Simulation summary

Y4RuNi3 in P4/mmm, No. 123, (110) slab, 11.8 Å film by DFT (r2SCAN) => mean nearest-neighbor separation 2.800 Å, film thickness (nucleus to nucleus) 9.646 Å, minimum interatomic distance 2.690 Å
beta-magnesium molybdate, Cu dopant on a Mo site (site 1 of 2), 1 in 4 by DFT (r2SCAN) => computed maximum bandgap in the neighbourhood of the Fermi energy 1.461 eV, computed E_LUMO − E_HOMO 0.330 eV; vs measured: undoped MgMoO4 (C2/m): band gap 4.97 eV (single crystal, optical absorption edge)
Ba2Pt4InSn in P-3m1, (10-10) surface, 12.0 Å film by hybrid DFT (HSE06) => vacuum work function 3.44 eV
Ba2SeH2 in P-3m1 by BLYP => compression modulus 29 GPa